DFT results

Within DFT-r2SCAN, LiYTeSe in No. 160 (remark: without LO-TO splitting) is found to have a highest optical phonon frequency at Γ of 245 cm-1.

Within DFT-r2SCAN, sellaite (magnesium difluoride) (started as Pnnm) is found to have a softest optical mode frequency at q = 0 (negative if unstable) of 84.59 cm-1, a Tr(κ_L)/3 at 300 K of 23.51 W/m-K, a κ_L perpendicular to c at 300 K of 19.55 W/m-K, a c-axis κ_lat at 300 K of 31.42 W/m-K and a lattice thermal conductivity (κ_xx + κ_yy + κ_zz)/3 at 300 K with one isotope per element of 23.89 W/m-K. In the lab, it shows a thermal conductivity of 14.65 W/(m K) (polycrystal, 329 K, hot-pressed), a thermal conductivity of 21 W/(m K) (single crystal, in the basal plane) and a thermal conductivity of 21 W/(m K) (rutile, single crystal, along c, 300 K).

Within DFT-PBEsol, Sr5MgS6 in C2/m (+2.4% uniaxial strain along [010]) is found to have a softest optical mode frequency at q = 0 (negative if unstable) of 90.22 cm-1.

sphalerite-type cadmium(II) selenide (+1.5% uniaxial strain along [110]) was studied in SevenNet-l3i5 (machine-learned potential), where its strain energy equals 0.810 meV atom⁻¹ and its tension-positive uniaxial stress equals 0.581 GPa.

Tl₂In₂BrCl₅ in No. 1 was studied in PET-OMAD-S (machine-learned potential), where its bulk elastic modulus equals 18 GPa.

Sc₂Co₃Ga in No. 166 was studied in PET-OMat-S (machine-learned potential), where its softest optical mode frequency at q = 0 (negative if unstable) equals 99.30 cm-1.

anti-ReO3 cuprous nitride (+1.5% uniaxial strain along [111]) was studied in r2SCAN+rVV10, where its volume per atom equals 13 Å^3/atom. As measured, unstrained Cu3N (Pm-3m) has a volume of 13.87 Å³/atom (diffraction).

Sn₄SiGe₅ in No. 160 was studied in GFN1-xTB (tight binding) (remark: without LO-TO splitting), where its highest optical phonon frequency at Γ equals 331 cm-1.

Within WC, Hf2Zr2O in P-3m1 is found to have a DOS within ~0.2 eV of E_F of 0.835 states/eV per atom.

Mo2IrRh in Cmmm was studied in PET-OMat-S (machine-learned potential) (remark: without LO-TO splitting), where its highest optical phonon frequency at Γ equals 213 cm-1.

Within DFT-r2SCAN, CdHgZn₃Te₅ in No. 160 is found to have a mass per unit volume of 6.104 g/cc, a mean nearest-neighbor separation of 2.686 Å, a unit cell dimension a of 4.438 Å, a c of 54.88 Å and a mean distance d_avg of the 4 nearest atoms from the Te site of 2.729 Å.

Na₂Li₂SSe in No. 99 was studied in DFT-PBEsol, where its volume per atom equals 18 Å^3/atom.